Computed values

DFT (r2SCAN) gives ZnGa$_2$Se$_2$S$_2$ (#113) a magnetic moment per atom of 0.00 μB/atom.
r²SCAN+rVV10 predicts that niobium oxytrifluoride (#63) has a magnetic moment per atom of 0.00 μB/atom.
DFT (r2SCAN) predicts that NdYB2N4 (R32) (remark: 4f moments left out) has a magnetic moment per atom of 0.00 μB/atom.
DFT (r2SCAN) predicts that ordered In$_{0.5}$Ga$_{0.5}$N (#33) has a magnetic moment per atom of 0.00 μB/atom.
r²SCAN+rVV10 predicts that GeAsS$_3$F (#12) has a magnetic moment per atom of 0.00 μB/atom.
DFT (r2SCAN) predicts that VFeSn (F-43m) has a magnetic moment per atom of 0.25 μB/atom.
DFT (r2SCAN) gives ZnSc$_3$InGa$_4$TiO$_{15}$ (#12) a magnetic moment per atom of 0.00 μB/atom.
DFT (r2SCAN) predicts that ScPd2Al (I4/mmm) has a magnetic moment per atom of 0.00 μB/atom.
DFT (r2SCAN) predicts that ZrNbRh$_6$ (#194) has a magnetic moment per atom of 0.00 μB/atom.
DFT-PBEsol gives UB2 (P6/mmm) a magnetic moment per atom of 0.00 μB/atom.
DFT (r2SCAN) gives Li$_8$Al (#139) a magnetic moment per atom of 0.00 μB/atom.
DFT (r2SCAN) predicts that Mn$_5$Pt$_5$Sb$_4$ (#82) (remark: the magnetic order is undecided) has a magnetic moment per atom of 0.00 μB/atom.
DFT (r2SCAN) predicts that BaScS$_2$ (#166) has a magnetic moment per atom of 0.00 μB/atom.
r²SCAN+rVV10 predicts that yttrium monoiodide (#129) has a magnetic moment per atom of 0.00 μB/atom.
DFT (r2SCAN) gives La$_8$Ge$_5$Se (#82) a magnetic moment per atom of 0.00 μB/atom.
r²SCAN+rVV10 gives ordered OsAs$_{0.5}$P$_{1.5}$ (#6) a magnetic moment per atom of 0.00 μB/atom.
DFT (r2SCAN) gives Ni$_{10}$Pd$_6$B (#229) a magnetic moment per atom of 0.46 μB/atom.
DFT (r2SCAN) predicts that YOsIr (#166) (remark: the magnetic order is undecided) has a magnetic moment per atom of 0.04 μB/atom.
r²SCAN+rVV10 gives Cs$_2$BaTe$_2$ (#164) a magnetic moment per atom of 0.00 μB/atom.
As measured, CaIrO3 (Cmcm) has a saturation moment per atom of 0.008 μB (polycrystal, 5 K, SQUID magnetometry). DFT (r2SCAN) predicts that calcium iridate (#63) (remark: the magnetic order is undecided) has a magnetic moment per atom of 0.00 μB/atom.
r²SCAN+rVV10 gives Na3CoAu2Sn3 (P-62m) (remark: the magnetic order is undecided) a magnetic moment per atom of 0.00 μB/atom.
DFT (r2SCAN) gives TiCu$_2$Zn (#225) a magnetic moment per atom of 0.00 μB/atom.
DFT (r2SCAN) gives LuMgAlO$_4$ (#62) a magnetic moment per atom of 0.00 μB/atom.
DFT (r2SCAN) gives Rb$_5$Mn$_2$O$_8$(O$_2$)$_2$ (#11) a magnetic moment per atom of 0.00 μB/atom.